DFT results

## ZrNbSiGe in Pmmm, no. 47
PET-OMAD-S (machine-learned potential) results
remark: without LO-TO splitting
highest phonon wavenumber at q = 0 (without LO–TO splitting): 349 cm-1

## PtLiSi in F-43m, no. 216, +3% isotropic strain within the (001) plane
DFT-r2SCAN results
remark: without LO-TO splitting
highest phonon wavenumber at q = 0 (without LO–TO splitting): 452 cm-1

## YScGaN3 in P3m1, no. 156
DFT (LDA) results
remark: without LO-TO splitting
highest phonon wavenumber at q = 0 (without LO–TO splitting): 625 cm-1

## La2FeAlO6 in P4/mmm, no. 123
PET-OMat-S (machine-learned potential) results
remark: without LO-TO splitting
highest phonon wavenumber at q = 0 (without LO–TO splitting): 680 cm-1

## Cr2GeO4F2 in Pnma, no. 62
CHGNet 0.3.0 (machine-learned potential) results
remark: not the ground state; without LO-TO splitting
highest phonon wavenumber at q = 0 (without LO–TO splitting): 722 cm-1

## Sn4Ge2Se3Te3 in P3m1, no. 156
PET-OMat-S (machine-learned potential) results
remark: without LO-TO splitting
highest phonon wavenumber at q = 0 (without LO–TO splitting): 172 cm-1

## zinc-blende SiGe in F-43m, no. 216, -2.25% isotropic strain within the (001) plane
PET-OMAD-S (machine-learned potential) results
remark: without LO-TO splitting
highest phonon wavenumber at q = 0 (without LO–TO splitting): 419 cm-1
expt.: Si0.5Ge0.5 (diamond-type random alloy, Fd-3m): highest zone-centre phonon = 490 cm⁻¹ (film, 300 K, Raman scattering)

## GaAlP2 in P3m1, no. 156, [0001] axis strained by +1.6%, remaining dimensions unchanged
DFT-r2SCAN results
remark: without LO-TO splitting
highest phonon wavenumber at q = 0 (without LO–TO splitting): 434 cm-1

## Ta2NbP3 in P-3m1, no. 164
DFT-PBEsol results
remark: without LO-TO splitting
highest phonon wavenumber at q = 0 (without LO–TO splitting): 377 cm-1

## EuPbS2 in R-3m, no. 166
SevenNet-0 (machine-learned potential) results
remark: without LO-TO splitting
highest phonon wavenumber at q = 0 (without LO–TO splitting): 224 cm-1

## TiZrCN in P4/mmm, no. 123
SevenNet-0 (machine-learned potential) results
remark: without LO-TO splitting
highest phonon wavenumber at q = 0 (without LO–TO splitting): 511 cm-1

## InGaSe2 in P-6m2, no. 187
PBE+D4 results
remark: without LO-TO splitting
highest phonon wavenumber at q = 0 (without LO–TO splitting): 280 cm-1

## Ge5Si in P3m1, +2.25% biaxial strain in the (11-20) plane
DFT-PBEsol results
remark: without LO-TO splitting
highest phonon wavenumber at q = 0 (without LO–TO splitting): 366 cm-1

## HfGeO4 in P-421m
DFT-PBEsol results
remark: without LO-TO splitting
highest phonon wavenumber at q = 0 (without LO–TO splitting): 812 cm-1

## Nb2SSe3 in P3m1, no. 156
GFN1-xTB (tight binding) results
remark: without LO-TO splitting
highest phonon wavenumber at q = 0 (without LO–TO splitting): 317 cm-1

## Hf3InN4 in Pm-3m
PET-OMAD-S (machine-learned potential) results
remark: without LO-TO splitting
highest phonon wavenumber at q = 0 (without LO–TO splitting): 494 cm-1

## WMoTe4 in P-6m2, no. 187
rVV10 results
remark: without LO-TO splitting
highest phonon wavenumber at q = 0 (without LO–TO splitting): 270 cm-1

## InGaSiO4 in C2/m, no. 12
MACE-MPA-0 (machine-learned potential) results
remark: without LO-TO splitting
highest phonon wavenumber at q = 0 (without LO–TO splitting): 849 cm-1

## K2CO3 in P63/mmc, +3% uniaxial strain along [0001]
DFT-PBE results
remark: without LO-TO splitting
highest phonon wavenumber at q = 0 (without LO–TO splitting): 1369 cm-1

## RbScTiO4 in I4mm, no. 107
DFT-PBEsol results
remark: without LO-TO splitting
highest phonon wavenumber at q = 0 (without LO–TO splitting): 882 cm-1

## CaH2O2, sheet, +1.5% biaxial strain in its plane
PET-OMat-S (machine-learned potential) results
remark: without LO-TO splitting
highest phonon wavenumber at q = 0 (without LO–TO splitting): 3800 cm-1

## B3 ZnO, +2% isotropic strain within the (111) plane
PET-MAD-S 1.6 (machine-learned potential) results
remark: without LO-TO splitting
highest phonon wavenumber at q = 0 (without LO–TO splitting): 373 cm-1
expt.: ZnO (P63mc): highest zone-centre phonon = 552 cm⁻¹ (the silent B1 mode, at 10 K, by inelastic neutron scattering, on a single crystal)

## LaTaO4 in C2/c
PET-OMat-S (machine-learned potential) results
remark: without LO-TO splitting
highest phonon wavenumber at q = 0 (without LO–TO splitting): 777 cm-1
expt.: LaTaO4 (P21/c): highest zone-centre phonon = 832 cm⁻¹ (polycrystal, 97.5% dense, infrared reflectivity fit)

## β-Si3N4
DFT-r2SCAN results
remark: without LO-TO splitting
highest phonon wavenumber at q = 0 (without LO–TO splitting): 1069 cm-1
expt.: highest zone-centre phonon = 1047 cm⁻¹ (Raman)

## In2B3As2Sb3 in Cm, no. 8
PET-OMat-S (machine-learned potential) results
remark: without LO-TO splitting
highest phonon wavenumber at q = 0 (without LO–TO splitting): 621 cm-1

## Bi2O3 in R-3c, no. 167, cell parameters taken from Tl2O3
SevenNet-0 (machine-learned potential) results
remark: without LO-TO splitting
highest phonon wavenumber at q = 0 (without LO–TO splitting): 572 cm-1

## wurtzite MgTe in P63mc, no. 186, -2.4% isotropic strain within the (0001) plane
DFT-PBEsol results
remark: without LO-TO splitting
highest phonon wavenumber at q = 0 (without LO–TO splitting): 275 cm-1

## wurtzite InSb
PET-OMat-S (machine-learned potential) results
remark: without LO-TO splitting
highest phonon wavenumber at q = 0 (without LO–TO splitting): 163 cm-1
expt.: InSb (zinc blende, F-43m): highest zone-centre phonon = 180 cm⁻¹ (Raman spectroscopy)

## ScTaN2F2 in P-4m2, no. 115
SevenNet-0 (machine-learned potential) results
remark: without LO-TO splitting
highest phonon wavenumber at q = 0 (without LO–TO splitting): 629 cm-1

## In4Al4P4Sb3As in R3m
PET-MAD-S 1.6 (machine-learned potential) results
remark: without LO-TO splitting
highest phonon wavenumber at q = 0 (without LO–TO splitting): 414 cm-1

## rock-salt YAs in Fm-3m, no. 225
DFT-PBE results
remark: without LO-TO splitting
highest phonon wavenumber at q = 0 (without LO–TO splitting): 177 cm-1

## AcI3 in P63/m, no. 176
DFT-r2SCAN results
remark: without LO-TO splitting
highest phonon wavenumber at q = 0 (without LO–TO splitting): 110 cm-1